{"compound": "C₆H₂₁AlN₃P", "space_group": "Cc", "method": "DFT (LDA)", "computed lowest direct bandgap [eV]": 4.142}
{"compound": "Nb₂Ag₂MgBaO₈", "space_group": "P3̄", "system": "on the lattice of BaMgAg2As2O8", "method": "DFT (r2SCAN)", "computed lowest direct bandgap [eV]": 3.567}
{"compound": "Ti₂YLiO₆", "space_group": "R3", "system": "+0.5% uniaxial strain along [11-20]", "method": "PBEsol0", "computed lowest direct bandgap [eV]": 5.575}
{"compound": "LiYBaTe₃", "space_group": "Cmcm", "method": "hybrid DFT (HSE06)", "computed lowest direct bandgap [eV]": 1.718}
{"compound": "C₁₆H₁₂N₈O₂", "space_group": "P1̄", "method": "r2SCAN+D3(BJ)", "computed lowest direct bandgap [eV]": 2.228}
{"compound": "GaAuS₂", "space_group": "I4̄2d", "method": "hybrid DFT (HSE06)", "computed lowest direct bandgap [eV]": 1.067, "hole effective mass (harmonic mean over directions) [m0]": 0.371}
{"compound": "β-CuCNS", "space_group": "R3m", "system": "+1.6% uniaxial strain along [11-20], other dimensions held", "method": "DFT (r2SCAN)", "computed lowest direct bandgap [eV]": 2.777, "experiment": "CuCNS (rhombohedral beta-CuCNS, R3m): smallest direct gap 3.84 eV (film, UV-vis absorption)"}
{"compound": "aluminum tetraoxycarbide (Al₄CO₄)", "space_group": "Cmc2₁", "system": "+0.5% uniaxial strain along [100]", "method": "hybrid DFT (HSE06)", "computed lowest direct bandgap [eV]": 5.308, "median optical excitation energy [eV]": 10.88, "strain-induced change in total energy [meV/atom]": 0.208, "σ (uniaxial, tension positive) [GPa]": 1.155}
{"compound": "C₂H₆Cl₅SeTa", "space_group": "Cmc2₁", "system": "+1.12% shear strain between [001] and [100]", "method": "PBE0", "remark": "doubtful: the cell may not be fully relaxed", "computed lowest direct bandgap [eV]": 3.973}
{"compound": "pentafluorophenylsilver (AgC₆F₅)", "space_group": "Cmcm", "method": "PBE0", "computed lowest direct bandgap [eV]": 5.425}
{"compound": "Ti₂KCsO₁₂I₂", "space_group": "C2", "system": "+2.4% biaxial strain in the (001) plane, other dimensions held", "method": "GW (G₀W₀@PBE)", "computed lowest direct bandgap [eV]": 4.179}
{"compound": "Al₃Ga₅TeSe₇", "space_group": "P3m1", "system": "at 1.5 GPa", "method": "rev-vdW-DF2", "computed lowest direct bandgap [eV]": 0.499}
{"compound": "SnLi₈GeO₈", "space_group": "Amm2", "method": "GW (G₀W₀@r2SCAN)", "computed lowest direct bandgap [eV]": 5.993, "median optical excitation energy [eV]": 12.70}
{"compound": "BaYAlO4", "space_group": "Imma", "system": "on the lattice of BaScAlO4", "method": "vdW-DF-C09", "computed lowest direct bandgap [eV]": 2.709}
{"compound": "GeN", "space_group": "Pnnm", "method": "evGW0@r2SCAN", "remark": "doubtful: the result may owe much to the strain of another method's geometry", "computed lowest direct bandgap [eV]": 2.535}
{"compound": "BaSbTe₂F", "space_group": "P2₁/c", "method": "GW (G₀W₀@r2SCAN)", "computed lowest direct bandgap [eV]": 1.091}
{"compound": "C2H6Se6", "space_group": "P21/c", "method": "rVV10", "computed lowest direct bandgap [eV]": 0.404}
{"compound": "NaPbSb", "space_group": "P63mc", "method": "hybrid DFT (HSE06)", "remark": "doubtful: the gap is so narrow that the bands may be crossed or inverted", "computed lowest direct bandgap [eV]": 1.030}
{"compound": "Cs₃TeO₄F", "space_group": "I4/mcm", "method": "HSE12s", "computed lowest direct bandgap [eV]": 5.360}
{"compound": "PtNa₂O₃", "space_group": "C2/m", "method": "QSGW", "computed lowest direct bandgap [eV]": 4.453}
{"compound": "ordered Si₀.₃₇₅Ge₀.₆₂₅O₂", "space_group": "P1", "system": "at 6 GPa", "method": "PBEsol+D3(BJ)", "computed lowest direct bandgap [eV]": 4.274}
{"compound": "KIBr6", "space_group": "P-1", "method": "DFT (r2SCAN)", "computed lowest direct bandgap [eV]": 2.151}
{"compound": "Sn₃Br₂I₄", "space_group": "P3̄m1", "system": "at 6 GPa", "method": "DFT (LDA)", "computed lowest direct bandgap [eV]": 1.043}
{"compound": "Sr₆SbP₅", "space_group": "P31m", "system": "on the lattice of Ca6SbP5", "method": "DFT (r2SCAN)", "computed lowest direct bandgap [eV]": 1.291}
{"compound": "Sn₂LaCsO₆", "space_group": "P4/mmm", "method": "hybrid DFT (HSE06)", "computed lowest direct bandgap [eV]": 2.884}
{"compound": "K₂GeBr₆", "space_group": "I4/m", "method": "hybrid DFT (HSE06)", "computed lowest direct bandgap [eV]": 2.055}
{"compound": "n-butane (C₄H₁₀)", "system": "at 2 GPa", "method": "vdW-DF-cx", "computed lowest direct bandgap [eV]": 7.541}
{"compound": "CdPb₃SeTe₃", "space_group": "Cm", "system": "at 4 GPa", "method": "hybrid DFT (HSE06)", "computed lowest direct bandgap [eV]": 1.249}
{"compound": "InGa2AlAs4", "space_group": "I-4", "method": "TASK", "computed lowest direct bandgap [eV]": 1.748}
{"compound": "AgAu3Ga4O8", "space_group": "R-3m", "system": "on the lattice of AgAu3In4O8", "method": "Hartree-Fock+SOC", "computed lowest direct bandgap [eV]": 8.078}
{"compound": "MnRbSb", "space_group": "P4/nmm", "method": "GW (G₀W₀@HSE06)", "computed lowest direct bandgap [eV]": 1.603}
{"compound": "Pb₃SnNa₄Br₁₂", "space_group": "I4/m", "method": "hybrid DFT (HSE06)", "computed lowest direct bandgap [eV]": 2.303}